DFT results

We ran DFT-r2SCAN on a neutral Zr-on-Ga antisite in Zr4GaC2 (Cmcm) (42-atom cell) and found that its density of states within about 0.4 eV of the Fermi energy is 0.463 states/eV per atom.
When Cu5PtCo2 (Cmmm, no. 65) is calculated with DFT-HSE06 (remark: doubtful: the cells may be in different spin or electronic states, so their differences needn't come from the stated change), the density of states within about 0.4 eV of the Fermi energy is 0.241 states/eV per atom, the spin polarization near the Fermi level is -14.59 % and the largest local spin magnetic moment μ_spin is 2.368 μ_B.
When W2MoLa3N6 (C2/m, no. 12) is calculated with DFT-PBEsol (remark: doubtful: it relaxed to a cell whose proportions differ from the given one's by over 8%), the volume per atom is 14.0 Å^3/atom.
When Co-site Mn (Mn_Co) in Pt3Co (P-6m2, no. 187) (substituted fraction x = 1/9) is calculated with DFT-r2SCAN, the density of states within about 0.4 eV of the Fermi energy is 0.816 states/eV per atom, the spin polarization near the Fermi level is -23.87 % and the largest local spin magnetic moment μ_spin is 3.977 μ_B.
We ran v2-sregTM on AlRuVTa(110) (F-43m, no. 216) (4.4 Å thick) and found that its net spin moment is 0.61 μB per atom.
When the (001) surface of AuBiTe (P213) (6.9 Å film) is calculated with PET-OMat-S (machine-learned potential), the surface energy is 0.18 J/m².
We ran rev-vdW-DF2 on Au substituting for Hg in Ba2Hg (I4/mmm) (1 in 9) and found that its density of states within about 0.4 eV of the Fermi energy is 0.932 states/eV per atom.
We ran DFT-PBEsol on Cr3C2(0001) (R-3c, no. 167) (6.8 Å thick) and found that its VBM depth below vacuum is 5.89 eV.
We ran r2SCAN+SOC on a neutral Ta vacancy (V_Ta) (next to 4 Nb and 4 Ta) in Nb3Ta4 (R-3m, no. 166) (28-atom host supercell) and found that its density of states within about 0.4 eV of the Fermi energy is 1.197 states/eV per atom.
When Hf7NbRh2Zn2 (P4mm) (middle pair) is calculated with HISS, the density of states within about 0.4 eV of the Fermi energy is 0.451 states/eV per atom.
We ran DFT (LDA) on a neutral As vacancy (V_As) (next to 3 Al and 1 Ga) in Al3GaAs3Sb (P3m1, no. 156) (32-atom host supercell) (remark: doubtful: the moment doesn't fit the electron count, so bands are partly filled on this k-mesh) and found that its total spin moment ms of the cell is 0.664 μ_B and its largest local spin magnetic moment μ_spin is 0.049 μ_B.
We ran TM on MnCsF4 (P4/n, no. 85) and found that its largest local spin magnetic moment μ_spin is 3.692 μ_B. Measurements on it find an ordered moment of 4 μB (for Mn, 2.2 K, neutron powder diffraction).
We ran DFT-HSE06 on Sb substituting for Mg (site 2 of 2) in Mg3V2O8 (Cmce) (1 in 6) and found that its energy of substitution is 6.20 eV.
When Rh-site Mn (Mn_Rh) in CsCl-type InRh (Pm-3m, no. 221) (substituted fraction x = 1/16) is calculated with DFT (LDA), the density of states within about 0.4 eV of the Fermi energy is 0.467 states/eV per atom.
When a neutral Hf self-interstitial (Hf_i) in Hf5Sb3 (Fmmm, no. 69) (32-atom cell, Hf-rich growth conditions) is calculated with DFT-r2SCAN, the defect formation enthalpy ΔHf is 4.97 eV.
We ran DFT-PBEsol on VNaF4(001) (P21/c, no. 14) (3.7 Å thick) and found that its largest local spin magnetic moment μ_spin is 1.533 μ_B.
We ran MS-B86bl on a sheet of W2S2SeTe (Cm) (1 layer) and found that its hole effective mass (harmonic mean over directions) is 0.444 m_0.
We ran HSE06+D3 on a 2D sheet of BiSb2GaTe6 (Cm, no. 8) (layer count 2) and found that its cleaving energy is 0.24 J/m².
When SnGe4Si (Pm, no. 6) is calculated with HLE17, the density of states within about 0.4 eV of the Fermi energy is 0.041 states/eV per atom.
We ran PET-OMat-S (machine-learned potential) on Hg3Cd3MgS7 (Cm, no. 8) and found that its G_Hill is 17.29 GPa, its Young's modulus E in the Hill approximation is 46.69 GPa and its νH is 0.350.
When Ga2CoIr(110) (P4/mmm, no. 123) (6.3 Å thick) is calculated with DFT (LDA), the work function is 5.08 eV.
We ran HSE06+D3(BJ) on a neutral Se vacancy (V_Se) (site 3 of 7) in Sn3TaSSe7 (Pm, no. 6) (24 atoms per supercell, pure elements as reference) (remark: doubtful: it includes the strain energy of another functional's geometry) and found that its defect formation enthalpy ΔHf is 2.13 eV.
When Al2Zn3Se6 (R3, no. 146) is calculated with MACE-MPA-0 (machine-learned potential), the bulk modulus is 46 GPa.
When GeSi5(010) (P21/m, no. 11) (7.7-Å-thick slab passivated with hydrogen) is calculated with r2SCAN+rVV10, the CBM depth below vacuum is 3.42 eV.
When W2TiHfAs4 (Cm, no. 8) is calculated with DFT-PBEsol, the volume per atom is 17.0 Å^3/atom.
When a neutral Br interstitial in WCl3Br (Immm) (30-atom cell) is calculated with B3PW91, the computed highest occupied to lowest unoccupied eigenvalue gap is 1.162 eV, the total spin moment ms of the cell is 0.993 μ_B and the largest local spin magnetic moment μ_spin is 0.392 μ_B.
We ran DFT-HSE06 on Al2NiPt (I-4m2, no. 119) and found that its density of states within about 0.4 eV of the Fermi energy is 0.189 states/eV per atom.
We ran DFT-PBEsol on a (110)-oriented film of AlCr (approx. thickness 11 Å, Ga instead of the outermost Al) (remark: doubtful) and found that its work function is 4.31 eV.
When Al3InP2As2 (P3m1, no. 156) is calculated with DFT-HSE06, the computed widest band gap in the vicinity of the Fermi level is 2.305 eV and the computed highest occupied to lowest unoccupied eigenvalue gap is 2.305 eV.
We ran HISS on the (11-20) surface of LiBeAs (P63mc) (9.6 Å film) and found that its computed band gap Eg is 1.52 eV.
We ran DFT-PBEsol on Ta-site Sc (Sc_Ta) in Co4FeTa (F-43m, no. 216) (substituted fraction x = 1/4) and found that its energy of substitution is -0.08 eV.
We ran DFT-HSE06 on Ti2HfZr3Ge2P (Amm2, no. 38) (remark: doubtful: it includes the strain energy of another functional's geometry) and found that its E_form is -1.01 eV atom⁻¹.